Q: What does r2SCAN give for trigonal CaGe2S3 (space group P-3m1)?
A: The directional harmonic mean hole mass ⟨1/m_h*⟩⁻¹ is 0.207 m_0, the Hill shear modulus is 45.49 GPa, the aggregate Young's modulus Y (VRH) is 111.0 GPa, the second-order elastic constant C11 is 121.0 GPa and the second-order elastic constant C12 is 30.16 GPa.

Task: estimate the LDA result for tetragonal NaGaSi (space group P4/nmm).
Answer: ΔH_f -0.03 eV/atom

Task: estimate the HSE06 result for monoclinic ordered ZnAl1.5Ga0.5Te4 (space group C2).
Answer: calculated bandgap energy 2.19 eV

Task: estimate the SCAN+rVV10 result for tetragonal Sr2CdH6 (space group I4/mmm).
Answer: mean atomic volume 12.7 Å^3/atom

Task: estimate the PBEsol result for tetragonal Na4SeO5 (space group I4).
Answer: second-order elastic constant C33 71.00 GPa, second-order elastic constant C44 36.87 GPa, Poisson's ratio (Voigt–Reuss–Hill average) 0.229, isotropic aggregate V_P 4.757 km/s, transverse acoustic velocity v_T in polycrystalline form 2.820 km/s and θ_D from the mean sound velocity 401.5 K

Q: What does BEEF-vdW give for orthorhombic CaInCuS3 (space group Cmcm)?
A: The ΔH_f is -0.97 eV/atom.

Task: estimate the DD-PBE0 result for orthorhombic carbon dioxide (space group Pbcn).
Answer: calculated bandgap energy 12.04 eV

Task: estimate the LDA+U result for tetragonal Li2MnCl4 (space group I-4).
Answer: maximum spin magnetic moment on a single atom 4.543 μ_B

Q: What does PBEsol give for cubic MoNi3 (space group Pm-3n)?
A: The mean atomic volume is 11.6 Å^3/atom.
Experiment gives MoNi3 (Pmmn) a volume of 11.90 Å³/atom (diffraction).

Q: What does HSE06+D3(BJ) give for C6H4FN3 (space group Fdd2)?
A: The ΔH_f is 0.11 eV/atom.

Q: What does PET-MAD-S 1.6 (machine-learned potential) give for rhombohedral Ba2ZnSO6 (space group R-3m)?
A: The second-order elastic constant C44 is 55.67 GPa, the Poisson's ratio (Voigt–Reuss–Hill average) is 0.266, the isotropic aggregate V_P is 5.859 km/s, the transverse acoustic velocity v_T in polycrystalline form is 3.306 km/s and the θ_D from the mean sound velocity is 473.4 K.

Q: What does PBEsol give for rhombohedral Be3ZnSTe3 (space group R3m)?
A: The ΔH_f is -0.46 eV/atom.

Task: estimate the r²SCAN+D3(BJ) result for orthorhombic C2N2Se (space group Cmce) (at p = 4 GPa).
Answer: calculated bandgap energy 3.40 eV

Q: What does rVV10+U give for HfO2 (space group Fm-3m) (on the lattice of NpO2)?
A: The calculated bandgap energy is 3.03 eV.
Experiment gives unstrained HfO2 (phase not stated) a band gap of 5.6 eV.

Task: estimate the WC result for cubic Y3TlC (space group Pm-3m) (fixed Sc3TlC cell).
Answer: electronic density of states near the Fermi level (within about 0.2 eV) 0.250 states/eV per atom

Q: What does PBEsol give for monoclinic Sc5Si4 (space group C2/m)?
A: The θ_D from the mean sound velocity is 552.2 K.

Task: estimate the MGGAC result for tetragonal Ta4Ru2NiAl9 (space group P4mm).
Answer: calculated bandgap energy 0.00 eV

Q: What does Buckingham (force field) give for titanium dioxide-II?
A: The mean atomic volume is 10.0 Å^3/atom.
Measurements on TiO2 (P42/mnm) find a volume of 10.38 Å³/atom (diffraction).

Q: What does PBEsol give for hexagonal gadolinium oxide (space group P-3m1)?
A: The magnetic moment per atom is 2.80 μB per atom.

Task: estimate the optB88-vdW result for orthorhombic La4Ir3Cu (space group Pmm2).
Answer: electronic density of states near the Fermi level (within about 0.2 eV) 0.591 states/eV per atom

Task: estimate the MACE-MPA-0 (machine-learned potential) result for InS (space group Pnnm) (+3% shear strain between [010] and [001]).
Answer: energy difference ΔE with respect to the unstrained lattice 1.162 meV/atom and shear stress τ 0.495 GPa

Q: What does LDA give for In2GaBP4 (space group Amm2)?
A: The calculated bandgap energy is 0.38 eV.

Q: What does LDA give for Ti2Mn2Ir2GaAl (space group P-4m2)?
A: The frequency of the lowest Γ-point optical mode (negative values denote imaginary frequencies) is 112.2 cm^-1.

Task: estimate the PBEsol result for beta-Cr2N (space group P-31m) (+1% uniaxial strain along [1-100]).
Answer: electronic density of states near the Fermi level (within about 0.2 eV) 1.022 states/eV per atom, energy difference ΔE with respect to the unstrained lattice 0.918 meV/atom and axial stress under uniaxial loading (tensile positive) 3.577 GPa

Q: What does SCAN give for MnAu5 (space group Pmmn) (no spin)?
A: The reflectance at 589 nm is 67.62 %, the n(589 nm) is 3.023, the imaginary refractive index (589 nm) is 4.601, the n(193 nm) is 1.406 and the imaginary refractive index (193 nm) is 1.626.

Task: estimate the PBEsol+DMFT result for hexagonal V2PtPdGa2 (space group P-6m2) (remark: not the ground state).
Answer: maximum long-time d-shell magnetic moment in the paramagnetic phase 1.021 μ_B, maximum equal-time d-shell moment 2.165 μ_B and quasi-particle mass in units of the bare band mass 1.833

Q: What does AM05 give for tetragonal KSbSe2 (space group P4/mbm) (remark: doubtful: it includes the strain energy of another functional's geometry)?
A: The ΔH_f is -0.44 eV/atom.

Task: estimate the PBEsol result for triclinic ordered KSbTe0.5Se1.5 (space group P1).
Answer: ΔH_f -0.61 eV/atom

Task: estimate the r2SCAN result for rhombohedral WMoSi3C5 (space group R3m) (-4.5% (0001) biaxial strain, out-of-plane dimension fixed).
Answer: ⟨d_NN⟩ 1.861 angstrom, shortest Mo–neighbor distance in the first coordination shell 1.980 angstrom and first-shell Mo bond distance (max.) 2.075 angstrom

Task: estimate the SevenNet-0 (machine-learned potential) result for Hf3MoCo2Ge3 (space group Amm2).
Answer: Hill shear modulus 39.02 GPa, aggregate Young's modulus Y (VRH) 108.6 GPa, Poisson's ratio (Voigt–Reuss–Hill average) 0.392, isotropic aggregate V_P 4.423 km/s, transverse acoustic velocity v_T in polycrystalline form 1.868 km/s and θ_D from the mean sound velocity 249.8 K

Q: What does r2SCAN give for CuBiTe (space group C2/c) (on the lattice of AuBiTe)?
A: The Hill shear modulus is 11.54 GPa, the aggregate Young's modulus Y (VRH) is 27.66 GPa, the Poisson's ratio (Voigt–Reuss–Hill average) is 0.198, the isotropic aggregate V_P is 2.022 km/s, the transverse acoustic velocity v_T in polycrystalline form is 1.240 km/s and the θ_D from the mean sound velocity is 131.9 K.

Q: What does HSE06 give for monoclinic ScLaSe3 (space group P2_1/m)?
A: The B_0 is 48 GPa.